DFT results

Ga2PSb (C2/m) / PBEsol / average volume per atom: 19.7 Å^3/atom
Sc2ZnIn (Fm-3m, no. 225) / SevenNet-0 (machine-learned potential) / average volume per atom: 20.9 Å^3/atom
Nb3Pd (Pm-3n) / r2SCAN / average volume per atom: 17.3 Å^3/atom
Ta2W3Ru4 (P-3m1) / BEEF-vdW / average volume per atom: 15.9 Å^3/atom
WMoS3Se (P3m1, no. 156), +3.6% [0001] uniaxial strain / r²SCAN+D3(BJ) / average volume per atom: 19.1 Å^3/atom
tetragonal SrHfO3 (I4/mcm) / PBEsol / average volume per atom: 13.5 Å^3/atom
Au2AgIn2Sn (P-4m2) / r²SCAN+SOC / average volume per atom: 23.0 Å^3/atom
Sr2Ag2PAs (P-6m2) / PET-OMat-S (machine-learned potential) / average volume per atom: 24.7 Å^3/atom
Ti2CAs (P63/mmc) / HISS / average volume per atom: 12.9 Å^3/atom
SiO2 (C2, no. 5), -0.8% equibiaxial strain in (010) / non-SCC DFTB (tight binding) / average volume per atom: 14.0 Å^3/atom [experimental value: unstrained SiO2 (P3121): volume = 12.58 Å³/atom (diffraction)]
Rh3Cu6In2Sn (C2/m, no. 12) / r²SCAN+D3(BJ)-ATM / average volume per atom: 14.1 Å^3/atom
Hf2InC (R-3m, no. 166) / HSE06 / average volume per atom: 17.6 Å^3/atom